Simulation summary

Task: estimate the PBE+D3(BJ) result for Sr (No. 229).
Answer: D(E) averaged from about 0.2 eV below to about 0.2 eV above E_F 1.166 states/eV per atom, average band velocity magnitude at E_F 2.856 10⁵ m/s, directionally averaged bare plasma frequency 2.574 eV and bulk resistivity × MFP, directional mean 30.13 10⁻¹⁶ Ω m²

Task: estimate the DFT-LDA result for WSiC2 (P63mc).
Answer: D(E) averaged from about 0.2 eV below to about 0.2 eV above E_F 0.355 states/eV per atom

Q: What does DFT-LDA give for NiMoWNb (No. 216)?
A: The D(E) averaged from about 0.2 eV below to about 0.2 eV above E_F is 1.222 states/eV per atom, the average band velocity magnitude at E_F is 2.657 10⁵ m/s, the polycrystalline shear modulus in the Voigt-Reuss-Hill approximation is 43.94 GPa, the VRH-averaged elastic modulus E is 124.9 GPa, the elastic stiffness c11 is 279.8 GPa and the elastic stiffness c12 is 255.4 GPa.

Q: What does AM05 give for phi-In2Ag (No. 140) (under biaxial strain of -1% in the (001) plane)?
A: The D(E) averaged from about 0.2 eV below to about 0.2 eV above E_F is 0.385 states/eV per atom.

Task: estimate the DFT-LDA result for PtIrMoW (No. 25) (using the WMoIrCu cell parameters).
Answer: D(E) averaged from about 0.2 eV below to about 0.2 eV above E_F 0.479 states/eV per atom and average band velocity magnitude at E_F 5.597 10⁵ m/s

Q: What does r2SCAN meta-GGA give for TiZr2N3 (No. 164)?
A: The D(E) averaged from about 0.2 eV below to about 0.2 eV above E_F is 0.342 states/eV per atom, the bare c-axis plasma frequency ω_p,c is 7.279 eV, the bulk resistivity × MFP, directional mean is 8.400 10⁻¹⁶ Ω m², the (ρλ)_ab is 8.473 10⁻¹⁶ Ω m² and the product of resistivity and electron mean free path along the c direction is 8.259 10⁻¹⁶ Ω m².

Task: estimate the r2SCAN meta-GGA result for Y2C (No. 166) (under biaxial strain of -1% in the (0001) plane).
Answer: D(E) averaged from about 0.2 eV below to about 0.2 eV above E_F 0.767 states/eV per atom, average band velocity magnitude at E_F 2.449 10⁵ m/s, directionally averaged bare plasma frequency 2.468 eV, Drude ħω_p (ab-plane component) 2.817 eV, bare c-axis plasma frequency ω_p,c 1.550 eV and bulk resistivity × MFP, directional mean 20.39 10⁻¹⁶ Ω m²

Task: estimate the WC result for Al2MoTi3N2 (No. 156).
Answer: D(E) averaged from about 0.2 eV below to about 0.2 eV above E_F 0.430 states/eV per atom

Task: estimate the revPBE result for TaSbS2 (P-6m2).
Answer: D(E) averaged from about 0.2 eV below to about 0.2 eV above E_F 0.288 states/eV per atom

Q: What does r2SCAN meta-GGA give for rhombohedral Sb (R-3m) (remark: doubtful: the k-mesh, or the interpolation on it, may be too coarse)?
A: The D(E) averaged from about 0.2 eV below to about 0.2 eV above E_F is 0.066 states/eV per atom.

Q: What does r2SCAN meta-GGA give for AuCu3-type YIn3 (Pm-3m) (+0.5% biaxial strain in the (001) plane)?
A: The D(E) averaged from about 0.2 eV below to about 0.2 eV above E_F is 0.420 states/eV per atom, the average band velocity magnitude at E_F is 7.583 10⁵ m/s, the directionally averaged bare plasma frequency is 6.520 eV, the Drude ħω_p (ab-plane component) is 6.430 eV, the bare c-axis plasma frequency ω_p,c is 6.696 eV and the bulk resistivity × MFP, directional mean is 11.12 10⁻¹⁶ Ω m².

Task: estimate the DFT-LDA result for ScCaSiH (No. 187).
Answer: D(E) averaged from about 0.2 eV below to about 0.2 eV above E_F 0.161 states/eV per atom, average band velocity magnitude at E_F 4.105 10⁵ m/s, polycrystalline shear modulus in the Voigt-Reuss-Hill approximation 29.78 GPa, VRH-averaged elastic modulus E 77.40 GPa, Hill-averaged Poisson ratio 0.299 and polycrystalline longitudinal sound velocity 6.268 km s⁻¹

Q: What does r2SCAN meta-GGA give for Al3La (No. 194) (remark: doubtful)?
A: The D(E) averaged from about 0.2 eV below to about 0.2 eV above E_F is 0.482 states/eV per atom.

Task: estimate the rev-vdW-DF2 result for C11b Ni2Ta (+2% uniaxial strain parallel to [110]).
Answer: D(E) averaged from about 0.2 eV below to about 0.2 eV above E_F 0.448 states/eV per atom, average band velocity magnitude at E_F 4.144 10⁵ m/s, strain energy 5.313 meV atom⁻¹ and axial stress under uniaxial loading (tensile positive) 6.484 GPa

Task: estimate the DFT (PBEsol) result for AlAg (No. 141).
Answer: D(E) averaged from about 0.2 eV below to about 0.2 eV above E_F 0.350 states/eV per atom, average band velocity magnitude at E_F 10.05 10⁵ m/s, polycrystalline shear modulus in the Voigt-Reuss-Hill approximation 13.74 GPa, VRH-averaged elastic modulus E 39.47 GPa, elastic stiffness c11 134.8 GPa and elastic stiffness c12 93.50 GPa

Q: What does DFT (PBEsol) give for Sc2BC2 (No. 139)?
A: The D(E) averaged from about 0.2 eV below to about 0.2 eV above E_F is 0.364 states/eV per atom, the directionally averaged bare plasma frequency is 3.997 eV, the Drude ħω_p (ab-plane component) is 3.127 eV, the bare c-axis plasma frequency ω_p,c is 5.327 eV, the bulk resistivity × MFP, directional mean is 14.54 10⁻¹⁶ Ω m² and the (ρλ)_ab is 18.59 10⁻¹⁶ Ω m².

Task: estimate the DFT (PBEsol) result for YAu (Pm-3m) (on the lattice of YCu).
Answer: D(E) averaged from about 0.2 eV below to about 0.2 eV above E_F 0.630 states/eV per atom, average band velocity magnitude at E_F 6.281 10⁵ m/s, polycrystalline shear modulus in the Voigt-Reuss-Hill approximation 40.29 GPa, VRH-averaged elastic modulus E 111.0 GPa, elastic stiffness c11 183.1 GPa and elastic stiffness c12 133.9 GPa

Task: estimate the PW91+SOC result for Cu2Pt (No. 164).
Answer: D(E) averaged from about 0.2 eV below to about 0.2 eV above E_F 0.359 states/eV per atom and average band velocity magnitude at E_F 7.745 10⁵ m/s

Task: estimate the r2SCAN meta-GGA result for ε-TiH2.
Answer: D(E) averaged from about 0.2 eV below to about 0.2 eV above E_F 0.332 states/eV per atom, average band velocity magnitude at E_F 2.672 10⁵ m/s and energy relative to the fluorite phase -4.15 meV atom⁻¹

Task: estimate the DFT-LDA result for D022 Al3V (No. 139) (at 3 gigapascals) (remark: doubtful).
Answer: D(E) averaged from about 0.2 eV below to about 0.2 eV above E_F 0.195 states/eV per atom

Q: What does r2SCAN meta-GGA give for B2 MnV?
A: The D(E) averaged from about 0.2 eV below to about 0.2 eV above E_F is 0.268 states/eV per atom and the average band velocity magnitude at E_F is 5.846 10⁵ m/s.

Task: estimate the WC result for ordered Mo0.5W0.5C (No. 187) (using the TaWC2 cell parameters).
Answer: D(E) averaged from about 0.2 eV below to about 0.2 eV above E_F 0.184 states/eV per atom

Q: What does DFT (PBE) give for NiCu2Al (F-43m)?
A: The D(E) averaged from about 0.2 eV below to about 0.2 eV above E_F is 0.412 states/eV per atom and the average band velocity magnitude at E_F is 7.970 10⁵ m/s.

Task: estimate the DFT (PBE) result for Ru2CaP2 (No. 139).
Answer: D(E) averaged from about 0.2 eV below to about 0.2 eV above E_F 0.284 states/eV per atom

Q: What does r2SCAN meta-GGA give for TaRuRhAl (P4mm)?
A: The D(E) averaged from about 0.2 eV below to about 0.2 eV above E_F is 0.551 states/eV per atom, the average band velocity magnitude at E_F is 4.573 10⁵ m/s, the directionally averaged bare plasma frequency is 4.990 eV, the Drude ħω_p (ab-plane component) is 4.859 eV, the bare c-axis plasma frequency ω_p,c is 5.242 eV and the bulk resistivity × MFP, directional mean is 10.59 10⁻¹⁶ Ω m².

Q: What does DFT (PBEsol) give for RuTi (Pm-3m) (on the lattice of RuAl)?
A: The D(E) averaged from about 0.2 eV below to about 0.2 eV above E_F is 0.252 states/eV per atom, the average band velocity magnitude at E_F is 7.905 10⁵ m/s, the directionally averaged bare plasma frequency is 5.521 eV and the bulk resistivity × MFP, directional mean is 12.63 10⁻¹⁶ Ω m².

Q: What does DFT (PBEsol) give for PtLi2Sb (No. 216)?
A: The D(E) averaged from about 0.2 eV below to about 0.2 eV above E_F is 0.300 states/eV per atom, the average band velocity magnitude at E_F is 8.374 10⁵ m/s, the polycrystalline shear modulus in the Voigt-Reuss-Hill approximation is 33.11 GPa, the VRH-averaged elastic modulus E is 88.48 GPa, the elastic stiffness c11 is 106.2 GPa and the elastic stiffness c12 is 81.85 GPa.

Q: What does DFT (PBEsol) give for epsilon-ZrH2 (at 5 gigapascals)?
A: The D(E) averaged from about 0.2 eV below to about 0.2 eV above E_F is 0.177 states/eV per atom, the average band velocity magnitude at E_F is 4.793 10⁵ m/s, the elastic stiffness c11 is 276.0 GPa, the elastic stiffness c12 is 110.3 GPa, the elastic stiffness c13 is 130.9 GPa and the elastic stiffness c33 is 174.9 GPa.

Task: estimate the DFT (PBE) result for WC-type MoC.
Answer: D(E) averaged from about 0.2 eV below to about 0.2 eV above E_F 0.218 states/eV per atom and average band velocity magnitude at E_F 5.476 10⁵ m/s

Q: What does r2SCAN meta-GGA give for B1 TiC?
A: The D(E) averaged from about 0.2 eV below to about 0.2 eV above E_F is 0.129 states/eV per atom, the directionally averaged bare plasma frequency is 3.822 eV and the bulk resistivity × MFP, directional mean is 23.38 10⁻¹⁶ Ω m².

Task: estimate the DFT-LDA result for WZrN (No. 156).
Answer: D(E) averaged from about 0.2 eV below to about 0.2 eV above E_F 0.309 states/eV per atom and average band velocity magnitude at E_F 6.392 10⁵ m/s

Task: estimate the r2SCAN meta-GGA result for cubic ZrN (+1.5% uniaxial strain parallel to [110]).
Answer: D(E) averaged from about 0.2 eV below to about 0.2 eV above E_F 0.326 states/eV per atom, average band velocity magnitude at E_F 10.30 10⁵ m/s, directionally averaged bare plasma frequency 8.795 eV, bulk resistivity × MFP, directional mean 6.814 10⁻¹⁶ Ω m², strain energy 2.704 meV atom⁻¹ and axial stress under uniaxial loading (tensile positive) 4.962 GPa
Measurements on ZrN (Fm-3m) find a plasma energy of 8.07 eV (film, 295 K, Drude-Lorentz fit to published optical spectra).